Computed values

[MACE-MPA-0 (machine-learned potential)] α-quartz GeO2 (space group P3221): volume = 14.4 Å³/atom; vs experiment: volume 13.54 Å³/atom (298 K, diffraction)
[r²SCAN] alpha-NaFeO2-type potassium bismuth sulfide (11-20) surface, 12.3 Å slab: ionization energy = 4.58 eV
[rev-vdW-DF2] Sn2S3Se (space group Cm): volume = 23.9 Å³/atom
[PET-MAD-S 1.6 (machine-learned potential)] GaAl2PAs2 (space group P3m1), neutral vacancy on the Ga sublattice, 24-site supercell, all Δμ = 0 relative to the elemental phases: formation energy = 3.80 eV
[LDA] Al3PAsSb (11-20) surface (space group P3m1), 8.2 Å slab (remark: doubtful: it includes the strain energy of another functional's geometry): surface energy = 0.78 J/m2
[TPSS] TiGaAl (space group I-4m2): density of states within about 0.4 eV of the Fermi level = 0.439 states/eV per atom
[PET-OMat-S (machine-learned potential)] Ge3Si (space group R3m): volume = 22.9 Å³/atom
[LDA] 1T'-molybdenum ditelluride, freestanding sheet, thickness of 2 layers: work function = 4.80 eV; vs experiment: MoTe2 (1T' (monoclinic), P21/m): work function 4.5 eV (film, UPS)
[LDA] TiMoP2 (space group Imm2), (010) surface, 4.9 Å film: work function = 4.65 eV
[PBE0] RbKBrI (space group P4/mmm), neutral vacancy on the Br sublattice, supercell size: 32 atoms: net spin moment of the cell = 1 μB, largest spin moment on one atom = 0.007 μB
[rev-vdW-DF2] hafnium titanate (010) surface (space group P21212), 7.6 Å slab: electron affinity = 4.16 eV
[LDA] Ta6CN2 (space group P312), neutral N vacancy (site 2 of 2), 27-atom cell: mean outward shift of the defect site's first shell of neighbours = 0.011 Å, largest shift of a host atom = 0.036 Å
[PBE+D4] wurtzite ZnO (space group P63mc), (10-10) surface, 5.7 Å film: ionization energy = 5.84 eV; vs experiment: ionisation energy 7.82 eV ((10-10) face)
[PBE] ScCoSi (010) surface (space group Pnma), 4.0 Å slab: work function = 2.99 eV
[MACE-MPA-0 (machine-learned potential)] BaCa3Zn2N4 (space group Amm2): highest zone-centre vibration of the computed cell = 697.2 cm⁻¹, energy of mixing from Ca2ZnN2 and Ba2ZnN2 in the I4/mmm structure = 93.07 meV/atom
[LDA] PdAu3, (111)-cut slab, approximately 9 Å thick (remark: doubtful): density of states within about 0.2 eV of the Fermi level = 0.404 states/eV per atom